When Co2 Cr1 Ge1 (P4/mmm, no. 123) (6 GPa) is calculated with DFT (PBEsol), the magnetic moment is 1.00 μB/atom.
When Ti5Co4Ag (P4/mmm) (+1.5% uniaxial strain along [110]) is calculated with DFT-LDA (remark: doubtful), the magnetic moment is 0.08 μB/atom.
When Co3Ag2Cu (C2/m) (on the lattice of Co3Pt2Cu) is calculated with vdW-DF-cx, the magnetic moment is 0.79 μB/atom.
When Au2 Mn1 Pt9 (P4/mmm, no. 123) (+1.5% biaxial strain parallel to (100)) is calculated with DFT (PBEsol), the magnetic moment is 0.38 μB/atom.
When Fe4 Ga1 In1 Ni2 (P4̄m2, no. 115) is calculated with MS-B86bl, the magnetic moment is 1.28 μB/atom.
When CrMoSi2C4 (P3m1) (on the lattice of NbMoSi2C4) is calculated with DFT (r2SCAN), the magnetic moment is 0.22 μB/atom.
When Mn1 Na2 Se4 Sn1 (I4̄, no. 82) is calculated with B1WC, the magnetic moment is 0.00 μB/atom.
When Ba1 Mo1 Se3 (P6₃/mmc, no. 194) is calculated with hybrid DFT (HSE06), the magnetic moment is 0.30 μB/atom.
We ran DFT (PBEsol) on Mn1 Ni1 Pd1 (C2/m, no. 12) (2.5 GPa) and found that its magnetic moment is 1.47 μB/atom.
We ran DFT (PBEsol) on Cr1 Rh3 (Pm3̄m, no. 221) (magnetic configuration: parallel) and found that its magnetic moment is 0.27 μB/atom.
When Al4 Fe2 Ir1 Rh1 (P4/mmm, no. 123) (with the lattice vectors of Ti₄Fe₂IrRh) is calculated with DFT (r2SCAN), the magnetic moment is 0.17 μB/atom.
We ran r²SCAN+rVV10 on B1 Fe1 Y1 (P4/nmm, no. 129) (+3% biaxial strain parallel to (001)) (remark: doubtful: it relaxed to a cell whose proportions differ from the given one's by over 8%) and found that its magnetic moment is 0.51 μB/atom.
We ran hybrid DFT (HSE06) on L12 UAl₃ (remark: not the ground state) and found that its magnetic moment is 0.70 μB/atom.
When C₁₂H₂₀CoN₂O₁₂ (C2/m, no. 12) (0.5 GPa) is calculated with HLE16, the magnetic moment is 0.06 μB/atom.
We ran DFT (PBEsol) on Co2 Ta1 (Fd3̄m, no. 227) (AFM, alternating (001) planes) and found that its magnetic moment is 0.00 μB/atom.
We ran DFT (PBEsol) on Li7 Mn5 O12 (P2/m, no. 10) (-1% biaxial strain parallel to (100)) and found that its magnetic moment is 0.50 μB/atom.
We ran M06-SX on F6 Mo1 Ni1 (R3̄, no. 148) (+1.2% [0001] uniaxial strain) and found that its magnetic moment is 0.00 μB/atom.
When Fe1 Ir1 Ni1 V1 (Pmmm, no. 47) is calculated with PBEsol+SOC (remark: doubtful), the magnetic moment is 0.38 μB/atom.
When S3 Se1 V1 W1 (P3m1, no. 156) (2 GPa) is calculated with DFT-LDA, the magnetic moment is 0.06 μB/atom.
When Mg6MnAs2 (P-62m) (P-62m order with 50% unlike pairs) is calculated with mBEEF, the magnetic moment is 0.46 μB/atom.
When Fe2CoPt2Ni3 (Pmmm) (at 8 GPa) is calculated with DFT (PBEsol), the magnetic moment is 1.28 μB/atom.
We ran DFT (PBEsol) on MnPt3 (P4/mmm) (remark: not the ground state) and found that its magnetic moment is 0.92 μB/atom. Measurements on MnPt3 (Cu3Au type, Pm-3m) find a saturation moment per atom of 1.03 μB (77 K).
We ran PBEsol+SOC on Ac1 Mn1 O6 Te1 (P312, no. 149) and found that its magnetic moment is 0.44 μB/atom.
When Pb3RuFe2O9 (P4/mmm) is calculated with LDA+U, the magnetic moment is 0.60 μB/atom.
We ran LAK on Co1 Pd5 (Cmmm, no. 65) and found that its magnetic moment is 0.65 μB/atom.
We ran DFT (PBEsol) on In2 Ni1 O4 (Imma, no. 74) (with the lattice vectors of NiGa₂O₄) and found that its magnetic moment is 0.28 μB/atom.
We ran r²SCAN+rVV10 on Cl6 Re1 (P3̄1m, no. 162) (-2% biaxial strain parallel to (0001)) and found that its magnetic moment is 0.14 μB/atom.
When ilmenite NiTiO₃ (R3̄, no. 148) (+1% [0001] uniaxial strain) is calculated with DFT (r2SCAN), the magnetic moment is 0.40 μB/atom. In the lab, unstrained NiTiO3 (R-3) shows a saturation moment per atom of 0.446 μB (in a saturating field, 1.5 K, pulsed-field magnetisation).
When rutile VO₂ (P4₂/mnm, no. 136) (+3% [110] uniaxial strain) is calculated with DFT (r2SCAN), the magnetic moment is 0.33 μB/atom.
We ran HISS on Na2 Ni1 S2 (Ibam, no. 72) (remark: not the ground state; doubtful: it relaxed to a cell whose proportions differ from the given one's by over 8%) and found that its magnetic moment is 0.40 μB/atom.
We ran mBEEF on Y2TiPd6 (P6/mmm) (remark: doubtful) and found that its magnetic moment is 0.15 μB/atom.
When Ag5 Eu4 Sr1 (P4/mmm, no. 123) is calculated with DFT (PBEsol), the magnetic moment is 2.85 μB/atom.